DFT results

[PBEsol] Li2PtGa (space group F-43m), -3% biaxial strain in the (110) plane: density of states N(E) averaged over approximately EF ± 0.2 eV = 0.326 states/eV per atom, average vF = 8.848 10⁵ m/s, total energy per atom referenced to zero strain = 15.62 meV/atom, average in-plane normal stress (+ tensile, − compressive) = -6.520 GPa
[PBEsol] Ba2FeMoSe6 (space group I4/m, tetragonal), at 6 GPa (remark: doubtful): density of states N(E) averaged over approximately EF ± 0.2 eV = 0.514 states/eV per atom, spin polarization near the Fermi level = -66.17 %, maximum spin magnetic moment on a single atom = 2.358 μB
[LDA] cubic SrNbO3, (001) biaxial strain, ε∥ = +1%, ε⊥ = 0: density of states N(E) averaged over approximately EF ± 0.2 eV = 0.255 states/eV per atom
[PBEsol] Co2NiSi6 (space group Immm, orthorhombic), ε_[001] = +1%, uniaxial: density of states N(E) averaged over approximately EF ± 0.2 eV = 0.236 states/eV per atom, total energy per atom referenced to zero strain = 0.907 meV/atom, σ (uniaxial, tension positive) = 2.317 GPa
[revPBE+D3(BJ)] PbSnBi2 (space group R3m, rhombohedral): density of states N(E) averaged over approximately EF ± 0.2 eV = 0.555 states/eV per atom, average vF = 9.538 10⁵ m/s
[LDA] InAl3 (space group P-6m2) (remark: doubtful): density of states N(E) averaged over approximately EF ± 0.2 eV = 0.427 states/eV per atom, average vF = 11.69 10⁵ m/s
[r²SCAN+rVV10] L12 MnPt3 (space group Pm-3m): density of states N(E) averaged over approximately EF ± 0.2 eV = 0.724 states/eV per atom, average vF = 4.532 10⁵ m/s, spin polarization near the Fermi level = 20.42 %, maximum spin magnetic moment on a single atom = 4.056 μB; vs observed: ordered moment 3.6 μB (for Mn)
[optB88-vdW] AuHg3 (space group Pm-3n, cubic) (remark: doubtful): density of states N(E) averaged over approximately EF ± 0.2 eV = 0.308 states/eV per atom
[rVV10] Ge2In2Te5 (space group P-3m1, trigonal) (remark: doubtful): density of states N(E) averaged over approximately EF ± 0.2 eV = 0.205 states/eV per atom
[r2SCAN] RuCoAl2 (space group P4/mmm, tetragonal), +4.5% shear, axes [110] and [001]: density of states N(E) averaged over approximately EF ± 0.2 eV = 0.475 states/eV per atom, average vF = 4.585 10⁵ m/s, total energy per atom referenced to zero strain = 10.69 meV/atom, τ = 6.189 GPa
[LDA] BaSrZrNbO6 (space group P4mm, tetragonal), -1.2% (100) biaxial strain: density of states N(E) averaged over approximately EF ± 0.2 eV = 0.212 states/eV per atom
[PBE] ZrTi3Si4 (space group Pm, monoclinic), (001) biaxial strain, ε∥ = -3%, ε⊥ = 0: density of states N(E) averaged over approximately EF ± 0.2 eV = 0.307 states/eV per atom, total energy per atom referenced to zero strain = 34.12 meV/atom, average in-plane normal stress (+ tensile, − compressive) = -12.11 GPa
[r²SCAN+SOC] ThSbSe (space group P4/nmm, tetragonal): density of states N(E) averaged over approximately EF ± 0.2 eV = 0.429 states/eV per atom
[PBE+D3(BJ)] AlNbAs2Cl2 (space group P2/m, monoclinic), lattice fixed to that of AlNbAs2Br2: density of states N(E) averaged over approximately EF ± 0.2 eV = 0.453 states/eV per atom
[r²SCAN+D3(BJ)] CdSn3O4 (space group Pmm2, orthorhombic) (remark: doubtful): density of states N(E) averaged over approximately EF ± 0.2 eV = 0.044 states/eV per atom
[LDA] TiSeTe (space group P6_3mc, hexagonal) (remark: doubtful): density of states N(E) averaged over approximately EF ± 0.2 eV = 0.521 states/eV per atom
[rev-vdW-DF2] Ni3Cu3Sn2 (space group Pm, monoclinic), ε_[100] = +2%, uniaxial: density of states N(E) averaged over approximately EF ± 0.2 eV = 0.509 states/eV per atom
[PBEsol] Ti2YScO6 (space group P3m1, trigonal): density of states N(E) averaged over approximately EF ± 0.2 eV = 0.448 states/eV per atom, spin polarization near the Fermi level = 84.52 %, maximum spin magnetic moment on a single atom = 0.770 μB
[LDA] Ba2BiNbO6 (space group P4/mmm, tetragonal), at 4.5 GPa: density of states N(E) averaged over approximately EF ± 0.2 eV = 0.134 states/eV per atom
[LDA] La2AlInGeSi (space group Imm2, orthorhombic), ε_[100] = -1.5%, uniaxial: density of states N(E) averaged over approximately EF ± 0.2 eV = 0.259 states/eV per atom
[PW91] Cu4PtNi2Al (space group R-3m, rhombohedral), at 12 GPa: density of states N(E) averaged over approximately EF ± 0.2 eV = 0.475 states/eV per atom
[PBEsol] Pb3Hg2Te5 (space group C2/m, monoclinic) (remark: doubtful): density of states N(E) averaged over approximately EF ± 0.2 eV = 0.302 states/eV per atom
[LDA] Ni4Al2BiSb (space group Pm), +0.5% uniaxial strain along [001]: density of states N(E) averaged over approximately EF ± 0.2 eV = 0.406 states/eV per atom, total energy per atom referenced to zero strain = 0.138 meV/atom, σ (uniaxial, tension positive) = 0.553 GPa
[PBE] PdNi3Ge4 (space group Pm), +3% uniaxial strain along [010], other dimensions held: density of states N(E) averaged over approximately EF ± 0.2 eV = 0.353 states/eV per atom, total energy per atom referenced to zero strain = 6.655 meV/atom, σ (uniaxial, tension positive) = 4.848 GPa
[r2SCAN] Nb2MnB2 (space group P4/mbm, tetragonal): density of states N(E) averaged over approximately EF ± 0.2 eV = 0.448 states/eV per atom, spin polarization near the Fermi level = 38.34 %, maximum spin magnetic moment on a single atom = 0.977 μB
[GFN1-xTB (tight binding)] HfSi3C2Ge2 (space group P3m1, trigonal): density of states N(E) averaged over approximately EF ± 0.2 eV = 0.360 states/eV per atom
[r2SCAN] ZrMo3N4 (space group P-3m1, trigonal), at 6 GPa: density of states N(E) averaged over approximately EF ± 0.2 eV = 0.361 states/eV per atom
[PBEsol] ZrTaNb2N4 (space group P4/mmm, tetragonal), lattice fixed to that of TiTaNb2N4: density of states N(E) averaged over approximately EF ± 0.2 eV = 0.410 states/eV per atom
[rev-vdW-DF2] NbTe2 (space group R3m, rhombohedral): density of states N(E) averaged over approximately EF ± 0.2 eV = 0.937 states/eV per atom, average vF = 2.487 10⁵ m/s
[PBEsol] IrNi3GeSi3 (space group Pm, monoclinic), -1.5% (001) biaxial strain: density of states N(E) averaged over approximately EF ± 0.2 eV = 0.275 states/eV per atom, total energy per atom referenced to zero strain = 5.865 meV/atom, average in-plane normal stress (+ tensile, − compressive) = -4.792 GPa
[PBE] TaNbC2 (space group P-6m2, hexagonal): density of states N(E) averaged over approximately EF ± 0.2 eV = 0.845 states/eV per atom, average vF = 3.438 10⁵ m/s, GH = 116.9 GPa, Hill Young's modulus EH = 307.9 GPa, c11 = 482.2 GPa, c12 = 165.1 GPa
[PBE] Co (space group Im-3m): density of states N(E) averaged over approximately EF ± 0.2 eV = 1.413 states/eV per atom, average vF = 3.360 10⁵ m/s, spin polarization near the Fermi level = -79.43 %, maximum spin magnetic moment on a single atom = 1.767 μB; vs observed: Co (Im-3m): ordered moment 1.7 μB (film, for Co)